Ga4GeSb2Te in I-42m
functional: DFT-HSE06
HSE06 BTE lattice thermal conductivity κ_L in the best-conducting direction at 300 K: 13.48 W/m-K
relative increase in HSE06 κ_ph at T = 300 K with all elements monoisotopic: 2.19 %

NiSO4 in Cmcm, temperature: 300
functional: DFT-HSE06
remark: without scattering by spins
HSE06 BTE lattice thermal conductivity κ_L in the best-conducting direction at 300 K: 9.36 W/m-K
average isotopically pure lattice thermal conductivity at 300 K (BTE, HSE06): 7.99 W/m-K
300 K lattice thermal conductivity (LTC) along a from the Peierls–Boltzmann equation using HSE06: 9.36 W/m-K
lattice thermal conductivity along the b axis at 300 K from the Boltzmann transport equation with HSE06: 7.62 W/m-K
lattice thermal cond. κ_latt ∥ c (T = 300 K, HSE06, Boltzmann eq.): 6.56 W/m-K

gallium orthoniobate in C2/m, temperature: 300
functional: DFT-HSE06
HSE06 BTE lattice thermal conductivity κ_L in the best-conducting direction at 300 K: 10.67 W/m-K
average isotopically pure lattice thermal conductivity at 300 K (BTE, HSE06): 8.98 W/m-K
four-phonon scattering rate normalized to the total rate for heat-carrying phonons at 300 K (BTE at the HSE06 level): 5.8 %
MFP below which phonons contribute 50% of κ_lat at 300 K (HSE06, BTE): 54.0 nm
300 K lattice thermal conductivity (LTC) along a from the Peierls–Boltzmann equation using HSE06: 7.60 W/m-K
lattice thermal conductivity along the b axis at 300 K from the Boltzmann transport equation with HSE06: 10.67 W/m-K

As2BeGe in I-42d
functional: DFT-HSE06
HSE06 BTE lattice thermal conductivity κ_L in the best-conducting direction at 300 K: 50.96 W/m-K

Al4GeO8 in C2/m
functional: DFT-HSE06
HSE06 BTE lattice thermal conductivity κ_L in the best-conducting direction at 300 K: 40.69 W/m-K
relative increase in HSE06 κ_ph at T = 300 K with all elements monoisotopic: 1.46 %

NiAs-type baria, temperature: 300
functional: DFT-HSE06
HSE06 BTE lattice thermal conductivity κ_L in the best-conducting direction at 300 K: 4.16 W/m-K
average isotopically pure lattice thermal conductivity at 300 K (BTE, HSE06): 3.80 W/m-K
four-phonon scattering rate normalized to the total rate for heat-carrying phonons at 300 K (BTE at the HSE06 level): 11.3 %
MFP below which phonons contribute 50% of κ_lat at 300 K (HSE06, BTE): 6.7 nm
300 K lattice thermal conductivity (LTC) along a from the Peierls–Boltzmann equation using HSE06: 3.62 W/m-K
lattice thermal conductivity along the b axis at 300 K from the Boltzmann transport equation with HSE06: 3.62 W/m-K
measured: BaO (Fm-3m): thermal conductivity 3 W/(m K) (ceramic, 298 K)

Cd3ZnTe4 in I-42m, temperature: 300
functional: DFT-HSE06
HSE06 BTE lattice thermal conductivity κ_L in the best-conducting direction at 300 K: 5.41 W/m-K
average isotopically pure lattice thermal conductivity at 300 K (BTE, HSE06): 5.34 W/m-K
four-phonon scattering rate normalized to the total rate for heat-carrying phonons at 300 K (BTE at the HSE06 level): 19.9 %
MFP below which phonons contribute 50% of κ_lat at 300 K (HSE06, BTE): 167.1 nm
300 K lattice thermal conductivity (LTC) along a from the Peierls–Boltzmann equation using HSE06: 5.41 W/m-K
lattice thermal conductivity along the b axis at 300 K from the Boltzmann transport equation with HSE06: 5.41 W/m-K

In3N2Sc7 in I4/mmm, temperature: 300
functional: DFT-HSE06
remark: without scattering by electrons; metallic, and in good metals electrons carry most of the heat; the lattice part leaves out scattering by electrons, so may be too high
HSE06 BTE lattice thermal conductivity κ_L in the best-conducting direction at 300 K: 12.10 W/m-K
average isotopically pure lattice thermal conductivity at 300 K (BTE, HSE06): 9.07 W/m-K
300 K lattice thermal conductivity (LTC) along a from the Peierls–Boltzmann equation using HSE06: 12.10 W/m-K
lattice thermal conductivity along the b axis at 300 K from the Boltzmann transport equation with HSE06: 12.10 W/m-K
lattice thermal cond. κ_latt ∥ c (T = 300 K, HSE06, Boltzmann eq.): 2.95 W/m-K

LaMoO3 in Pnma, temperature: 300
functional: DFT-HSE06
remark: without scattering by spins
HSE06 BTE lattice thermal conductivity κ_L in the best-conducting direction at 300 K: 5.46 W/m-K
average isotopically pure lattice thermal conductivity at 300 K (BTE, HSE06): 5.21 W/m-K
300 K lattice thermal conductivity (LTC) along a from the Peierls–Boltzmann equation using HSE06: 5.19 W/m-K
lattice thermal conductivity along the b axis at 300 K from the Boltzmann transport equation with HSE06: 4.83 W/m-K
lattice thermal cond. κ_latt ∥ c (T = 300 K, HSE06, Boltzmann eq.): 5.46 W/m-K

CdMg2S3 in Cc, temperature: 300
functional: DFT-HSE06
HSE06 BTE lattice thermal conductivity κ_L in the best-conducting direction at 300 K: 9.47 W/m-K
average isotopically pure lattice thermal conductivity at 300 K (BTE, HSE06): 8.61 W/m-K
four-phonon scattering rate normalized to the total rate for heat-carrying phonons at 300 K (BTE at the HSE06 level): 10.0 %
MFP below which phonons contribute 50% of κ_lat at 300 K (HSE06, BTE): 218.9 nm
300 K lattice thermal conductivity (LTC) along a from the Peierls–Boltzmann equation using HSE06: 8.83 W/m-K
lattice thermal conductivity along the b axis at 300 K from the Boltzmann transport equation with HSE06: 7.57 W/m-K

spinel iron(II) orthogermanate, temperature: 300, grain: 1
functional: DFT-HSE06
remark: without scattering by spins, k-mesh untested
HSE06 BTE lattice thermal conductivity κ_L in the best-conducting direction at 300 K: 11.88 W/m-K
average isotopically pure lattice thermal conductivity at 300 K (BTE, HSE06): 11.59 W/m-K
300 K lattice thermal conductivity (LTC) along a from the Peierls–Boltzmann equation using HSE06: 11.88 W/m-K
lattice thermal conductivity along the b axis at 300 K from the Boltzmann transport equation with HSE06: 11.88 W/m-K
lattice thermal cond. κ_latt ∥ c (T = 300 K, HSE06, Boltzmann eq.): 10.76 W/m-K

Ga4GeO7 in Pmn21
functional: DFT-HSE06
HSE06 BTE lattice thermal conductivity κ_L in the best-conducting direction at 300 K: 3.95 W/m-K

GeO6Sn2 in P42/mnm, temperature: 300
functional: DFT-HSE06
HSE06 BTE lattice thermal conductivity κ_L in the best-conducting direction at 300 K: 33.43 W/m-K
average isotopically pure lattice thermal conductivity at 300 K (BTE, HSE06): 30.51 W/m-K
four-phonon scattering rate normalized to the total rate for heat-carrying phonons at 300 K (BTE at the HSE06 level): 2.8 %
MFP below which phonons contribute 50% of κ_lat at 300 K (HSE06, BTE): 82.2 nm
300 K lattice thermal conductivity (LTC) along a from the Peierls–Boltzmann equation using HSE06: 27.13 W/m-K
lattice thermal conductivity along the b axis at 300 K from the Boltzmann transport equation with HSE06: 27.13 W/m-K

HfO4V in P2/c, temperature: 300
functional: DFT-HSE06
remark: without scattering by spins
HSE06 BTE lattice thermal conductivity κ_L in the best-conducting direction at 300 K: 9.57 W/m-K
average isotopically pure lattice thermal conductivity at 300 K (BTE, HSE06): 8.22 W/m-K
300 K lattice thermal conductivity (LTC) along a from the Peierls–Boltzmann equation using HSE06: 9.19 W/m-K
lattice thermal conductivity along the b axis at 300 K from the Boltzmann transport equation with HSE06: 6.05 W/m-K
lattice thermal cond. κ_latt ∥ c (T = 300 K, HSE06, Boltzmann eq.): 9.29 W/m-K

Li3NiFe4O8 in P-4m2, temperature: 300
functional: DFT-HSE06
remark: without scattering by spins, k-mesh untested
HSE06 BTE lattice thermal conductivity κ_L in the best-conducting direction at 300 K: 5.22 W/m-K
average isotopically pure lattice thermal conductivity at 300 K (BTE, HSE06): 4.81 W/m-K
300 K lattice thermal conductivity (LTC) along a from the Peierls–Boltzmann equation using HSE06: 4.94 W/m-K
lattice thermal conductivity along the b axis at 300 K from the Boltzmann transport equation with HSE06: 5.22 W/m-K
lattice thermal cond. κ_latt ∥ c (T = 300 K, HSE06, Boltzmann eq.): 4.24 W/m-K

chalcopyrite magnesium silicon arsenide
functional: DFT-HSE06
HSE06 BTE lattice thermal conductivity κ_L in the best-conducting direction at 300 K: 19.98 W/m-K
relative increase in HSE06 κ_ph at T = 300 K with all elements monoisotopic: 1.17 %

GeInTe3 in R-3, temperature: 300
functional: HSE06+D3
HSE06 BTE lattice thermal conductivity κ_L in the best-conducting direction at 300 K: 1.92 W/m-K
average isotopically pure lattice thermal conductivity at 300 K (BTE, HSE06): 1.56 W/m-K
four-phonon scattering rate normalized to the total rate for heat-carrying phonons at 300 K (BTE at the HSE06 level): 6.4 %
MFP below which phonons contribute 50% of κ_lat at 300 K (HSE06, BTE): 29.8 nm
300 K lattice thermal conductivity (LTC) along a from the Peierls–Boltzmann equation using HSE06: 1.92 W/m-K
lattice thermal conductivity along the b axis at 300 K from the Boltzmann transport equation with HSE06: 1.92 W/m-K
measured: thermal conductivity 1.083 W/(m K) (polycrystal, 300 K, less the electrons' part, total conductivity less the Wiedemann-Franz electronic part)

KPd2O3 in R-3m, temperature: 300
functional: DFT-HSE06
HSE06 BTE lattice thermal conductivity κ_L in the best-conducting direction at 300 K: 12.34 W/m-K
average isotopically pure lattice thermal conductivity at 300 K (BTE, HSE06): 9.55 W/m-K
four-phonon scattering rate normalized to the total rate for heat-carrying phonons at 300 K (BTE at the HSE06 level): 11.1 %
MFP below which phonons contribute 50% of κ_lat at 300 K (HSE06, BTE): 33.9 nm
300 K lattice thermal conductivity (LTC) along a from the Peierls–Boltzmann equation using HSE06: 12.34 W/m-K
lattice thermal conductivity along the b axis at 300 K from the Boltzmann transport equation with HSE06: 12.34 W/m-K

wolframite-type ScNbO4 in P2/c, temperature: 300
functional: DFT-HSE06
HSE06 BTE lattice thermal conductivity κ_L in the best-conducting direction at 300 K: 10.81 W/m-K
average isotopically pure lattice thermal conductivity at 300 K (BTE, HSE06): 8.51 W/m-K
four-phonon scattering rate normalized to the total rate for heat-carrying phonons at 300 K (BTE at the HSE06 level): 3.9 %
MFP below which phonons contribute 50% of κ_lat at 300 K (HSE06, BTE): 24.1 nm
300 K lattice thermal conductivity (LTC) along a from the Peierls–Boltzmann equation using HSE06: 8.80 W/m-K
lattice thermal conductivity along the b axis at 300 K from the Boltzmann transport equation with HSE06: 5.90 W/m-K

CaY4Si3O13 in P63, temperature: 300
functional: DFT-HSE06
HSE06 BTE lattice thermal conductivity κ_L in the best-conducting direction at 300 K: 1.79 W/m-K
average isotopically pure lattice thermal conductivity at 300 K (BTE, HSE06): 1.55 W/m-K
four-phonon scattering rate normalized to the total rate for heat-carrying phonons at 300 K (BTE at the HSE06 level): 13.7 %
MFP below which phonons contribute 50% of κ_lat at 300 K (HSE06, BTE): 5.2 nm
300 K lattice thermal conductivity (LTC) along a from the Peierls–Boltzmann equation using HSE06: 1.42 W/m-K
lattice thermal conductivity along the b axis at 300 K from the Boltzmann transport equation with HSE06: 1.42 W/m-K

Si3SnTe4 in R3m, temperature: 300
functional: DFT-HSE06
HSE06 BTE lattice thermal conductivity κ_L in the best-conducting direction at 300 K: 2.33 W/m-K
average isotopically pure lattice thermal conductivity at 300 K (BTE, HSE06): 2.21 W/m-K
four-phonon scattering rate normalized to the total rate for heat-carrying phonons at 300 K (BTE at the HSE06 level): 8.7 %
MFP below which phonons contribute 50% of κ_lat at 300 K (HSE06, BTE): 12.2 nm
300 K lattice thermal conductivity (LTC) along a from the Peierls–Boltzmann equation using HSE06: 2.33 W/m-K
lattice thermal conductivity along the b axis at 300 K from the Boltzmann transport equation with HSE06: 2.33 W/m-K

AlCaLaO4 in I4mm
functional: DFT-HSE06
HSE06 BTE lattice thermal conductivity κ_L in the best-conducting direction at 300 K: 7.20 W/m-K

half-Heusler GePtTi in F-43m
functional: DFT-HSE06
HSE06 BTE lattice thermal conductivity κ_L in the best-conducting direction at 300 K: 30.16 W/m-K

Magnéli phase tetravanadium heptoxide, temperature: 300
functional: DFT-HSE06
remark: without scattering by spins
HSE06 BTE lattice thermal conductivity κ_L in the best-conducting direction at 300 K: 13.84 W/m-K
average isotopically pure lattice thermal conductivity at 300 K (BTE, HSE06): 12.06 W/m-K
300 K lattice thermal conductivity (LTC) along a from the Peierls–Boltzmann equation using HSE06: 11.60 W/m-K
lattice thermal conductivity along the b axis at 300 K from the Boltzmann transport equation with HSE06: 11.67 W/m-K
lattice thermal cond. κ_latt ∥ c (T = 300 K, HSE06, Boltzmann eq.): 12.21 W/m-K